{"formula": "ordered Ge0.2Si0.8C", "sg": "P3m1", "case": "+0.5% equibiaxial strain in (0001)", "xc": "HSE06@PBE", "theoretical band gap [eV]": 2.3}
{"formula": "Sc3Ga2AlN6", "sg": "Cm", "xc": "GGA-PBEsol", "mean atomic volume [Å³ per atom]": 10}
{"formula": "ordered CsCl0.5Br0.5", "sg": "P4/mmm", "case": "-3% equibiaxial strain in (001)", "xc": "PBEsol+D3(BJ)", "mean atomic volume [Å³ per atom]": 33}
{"formula": "hexagonal CdH2O2", "case": "+1.5% uniaxial deformation along [11-20]", "xc": "r2SCAN+rVV10", "E_strain [meV per atom]": 0.520, "uniaxial stress (tension positive) [GPa]": 1.312}
{"formula": "Al3PAsSb", "sg": "P3m1", "case": "at 6 GPa", "xc": "PBE+D2", "hole conductivity effective mass (directional harmonic mean) [m0]": 0.261}
{"formula": "BaMnSb2", "sg": "I4/mmm", "case": "at 1.5 GPa", "xc": "PET-OMat-S (machine-learned potential)", "mean atomic volume [Å³ per atom]": 29, "experiment": "BaMnSb2 (I4/mmm) at ambient pressure: volume 31.22 Å³/atom (diffraction)"}
{"formula": "ordered Ge0.25Si0.75O2", "sg": "C2", "xc": "LAK", "theoretical band gap [eV]": 5.4}
{"formula": "HfSnSe4", "sg": "Cmmm", "xc": "GGA-PBEsol", "mean atomic volume [Å³ per atom]": 26}